Simulation summary

Bi2Ga2S3Te3 (No. 160); rev-vdW-DF2; ΔEf -0.30 eV per atom
Rb3TcO4 (rubidium technetium oxide) (No. 121), under uniaxial strain of +2% in the [100] direction, other dimensions fixed; DFT-r2SCAN; average electron effective mass 1.68 m₀
intermetallic PaRu2In (No. 225); PET-MAD-S 1.6 (machine-learned potential); polycrystalline P-wave velocity 4.223 km s⁻¹; vt (polycrystal) 1.979 km s⁻¹; θD^el 252.8 K
MgHg2Te3 (magnesium mercury telluride) (No. 44); DFT-r2SCAN; average electron effective mass 0.06 m₀
Heusler Ni2CuSn, strained +4.5% in shear between [110] and [001]; DFT (LDA); density of states N(E) averaged over approximately EF ± 0.2 eV 0.535 states/eV per atom; Fermi-surface average of vF 6.228 10⁵ m/s
Cu3AgIn5 (I-4m2); DFT-PBEsol; volume per atom 19.8 A^3/atom
intermetallic NbRu2Al (No. 123), under biaxial strain of -1% in the (100) plane; AM05; density of states N(E) averaged over approximately EF ± 0.2 eV 0.303 states/eV per atom; Fermi-surface average of vF 4.576 10⁵ m/s; elastic strain energy 4.436 meV per atom; mean in-plane normal stress in the tension-positive convention -4.659 GPa
LiGe2 (R-3m); r2SCAN-L; ΔEf -0.13 eV per atom
Ba4CuAgAu2O8 (I4/mmm); PET-OMat-S (machine-learned potential); volume per atom 18.5 A^3/atom
SrPd2Si2 (strontium palladium silicide) (No. 129), strained +3.38% in shear between [001] and [110]; DFT-r2SCAN; mean nearest-neighbor separation 2.617 angstrom; minimum distance from Sr to its nearest neighbors 3.235 angstrom; maximum distance from Sr to its first-shell neighbors 3.792 angstrom
Hf2W (C2/m); DFT-PBEsol; ρ_calc 15.58 g/cm^3; mean nearest-neighbor separation 2.753 angstrom; length of lattice vector a 10.11 angstrom; b lattice parameter 4.721 angstrom; unit cell dimension c 5.843 angstrom; ∠(a, c) of the conventional cell 124.2 degrees
zinc-blende IrN; DFT-PBEsol; reflectance at 589 nm 68.32 %
CdZn4O5 (I4/mmm), +2% biaxial strain in the (001) plane; DFT-PBEsol; elastic strain energy 4.850 meV per atom; mean in-plane normal stress in the tension-positive convention 3.656 GPa
C5H3I2N (No. 42); r2SCAN+D4; reciprocal of the direction-averaged inverse hole effective mass 1.145 m₀
intermetallic RhCu6Pt (No. 187); DFT-PBEsol; density of states N(E) averaged over approximately EF ± 0.2 eV 0.603 states/eV per atom; polycrystalline shear modulus in the Voigt-Reuss-Hill approximation 43.66 GPa; Young's modulus E in the Hill approximation 121.9 GPa; c11 257.3 GPa; c12 197.7 GPa; c13 131.9 GPa
Ag3HfF7 (silver hafnium fluoride) (No. 8), -2.4% [100] uniaxial strain; SevenNet-0 (machine-learned potential); volume per atom 15.8 A^3/atom
YP5 (yttrium phosphide) (No. 11), +2% [100] uniaxial strain; DFT-PBEsol; volume per atom 19.8 A^3/atom
SrTe3 (P-421m); DFT-PBEsol; reciprocal of the direction-averaged inverse hole effective mass 0.728 m₀; polycrystalline shear modulus in the Voigt-Reuss-Hill approximation 21.67 GPa; Young's modulus E in the Hill approximation 54.30 GPa; c11 54.60 GPa; c12 32.87 GPa
intermetallic Fr3CuAg2Bi2 (No. 12); DSH; computed lowest direct band-gap energy E_dir 1.900 eV
Mo3WTe8 (molybdenum tungsten telluride) (No. 44), +1.5% biaxial strain parallel to (010), zero out-of-plane strain; MS2; computed bandgap 0.74 eV
La2Mo4O15 (lanthanum molybdenum oxide) (No. 14), under biaxial strain of +0.5% in the (001) plane; DFT-HSE06; computed bandgap 4.73 eV
Hf2PtS6 (hafnium platinum sulfide) (No. 148), lattice parameters set to Hf2PtSe6 values; r2SCAN+D3(BJ); polycrystalline shear modulus in the Voigt-Reuss-Hill approximation 13.36 GPa; Young's modulus E in the Hill approximation 30.87 GPa; c11 93.48 GPa; c12 21.31 GPa; c13 -1.27 GPa
Sr2RhCdN (P4/mmm); MS0; computed bandgap 0.00 eV
intermetallic MnCu2Sn (No. 139); BLYP (remark: not the ground state); density of states N(E) averaged over approximately EF ± 0.4 eV 0.460 states/eV per atom; largest on-site spin moment 3.337 μ_B; vs lab value: MnCu2Sn (Heusler, Fm-3m): ordered moment 4.1 μB (for Mn)
NiSb2O6 (Cmmm); DFT-PBEsol; density of states N(E) averaged over approximately EF ± 0.4 eV 0.207 states/eV per atom; spin polarization P close to the Fermi level -38.42 %; largest on-site spin moment 1.588 μ_B; vs lab value: NiSb2O6 (P42/mnm): ordered moment 1.6 μB (for Ni, 1.5 K, neutron powder diffraction)
Bi3SbSeTe5 (No. 160), under biaxial strain of +2% in the (0001) plane; HSE06+D3; computed bandgap 0.64 eV
Sr2MnWO6 (strontium manganese tungsten oxide) (No. 14); DFT-PBEsol (remark: not the ground state); θD^el 402.1 K
Sr2SeI2 (No. 166); SevenNet-0+D3(BJ) (machine-learned potential); polycrystalline shear modulus in the Voigt-Reuss-Hill approximation 7.31 GPa; Young's modulus E in the Hill approximation 19.16 GPa; c11 33.10 GPa; c12 12.20 GPa; c13 10.61 GPa; c33 22.05 GPa
L12 FePt3, +1.6% [111] uniaxial strain; PBEsol+DMFT (remark: not the ground state); maximum long-time d-shell magnetic moment in the paramagnetic phase 2.936 μ_B; highest instantaneous on-site magnetic moment of the d electrons 3.071 μ_B
Ag2CdSiS3Te (No. 6); DFT-HSE06; volume per atom 24.7 A^3/atom
Ge6SiC (No. 156), under biaxial strain of -3.6% in the (0001) plane; DFT-HSE06; density of states N(E) averaged over approximately EF ± 0.2 eV 0.057 states/eV per atom
W2FeB2 (tungsten iron boride) (No. 127), +1% [001] uniaxial strain; DFT (LDA); density of states N(E) averaged over approximately EF ± 0.2 eV 0.589 states/eV per atom; spin polarization P close to the Fermi level -49.00 %; largest on-site spin moment 1.251 μ_B; elastic strain energy 1.181 meV per atom; uniaxial stress (tension positive) 2.789 GPa